Calculated properties

1. tetragonal Cd4MgO5 (I4/m): DFT-r2SCAN calculated band gap 0.54 eV
2. hexagonal AlC2SnV4 (P-6m2): DFT-r2SCAN calculated band gap 0.00 eV
3. orthorhombic CdMg2Se3 (Cmc21): an optimally tuned hybrid with spin-orbit coupling calculated band gap 3.69 eV
4. tetragonal MnSn2 (I4/mcm): DFT-r2SCAN calculated band gap 0.00 eV
5. HgZn2Te3 (Cc): DD-RSH-CAM with spin-orbit coupling calculated band gap 1.48 eV
6. orthorhombic BiHf48Mg15N16 (Fmm2): DFT-r2SCAN calculated band gap 0.00 eV
7. tetragonal Ga2GeMgN4 (I-42m): DFT-HSE06 calculated band gap 3.43 eV
8. monoclinic K4Nb2O7 (C2/m): DFT-HSE06 calculated band gap 5.53 eV
9. La3Ag8Al3 (C2/m): DFT-r2SCAN calculated band gap 0.00 eV
10. rhombohedral Bi2Se4Sr (R-3m): DFT-HSE06 calculated band gap 1.21 eV
11. monoclinic Ba2S2SiTe2 (P21/m): DFT-HSE06 calculated band gap 2.29 eV
12. monoclinic Co24Ir7MgSc16 (C2/m): DFT-r2SCAN calculated band gap 0.00 eV
13. monoclinic CdCu2GeS3Se (Cm): DFT-HSE06 calculated band gap 1.46 eV
14. triclinic Bi17FeO36Y6 (P1): DFT-HSE06 calculated band gap 3.26 eV
15. chalcopyrite AgGaSe2: DD-r2SCANH with spin-orbit coupling calculated band gap 1.53 eV; vs experimental value: band gap 1.8 eV
16. rhombohedral Pd2Te3 (R-3m): DFT-HSE06 calculated band gap 0.00 eV
17. hexagonal AsCa3P2 (P-62m): DD-r2SCANH with spin-orbit coupling calculated band gap 1.10 eV
18. cubic Ga3S3Te (I-43m): DFT-r2SCAN calculated band gap 0.00 eV
19. Zn2Te3O8 (C2/c): DFT-r2SCAN calculated band gap 3.91 eV; vs experimental value: band gap 3.75 eV (single crystal, optical absorption)
20. Mn3O4 (I41/amd): r2SCAN+U calculated band gap 1.44 eV
21. Li24Nb7PO32 (R3m): DFT-HSE06 calculated band gap 5.42 eV
22. orthorhombic KMoO6V (Pnma): DFT-HSE06 calculated band gap 4.55 eV
23. CrB4 (Pnnm): r2SCAN+rVV10 calculated band gap 0.00 eV
24. Pb2MoO5 (C2/m): HSEsol calculated band gap 3.74 eV; vs experimental value: band gap 4.25 eV (single crystal, optical absorption edge)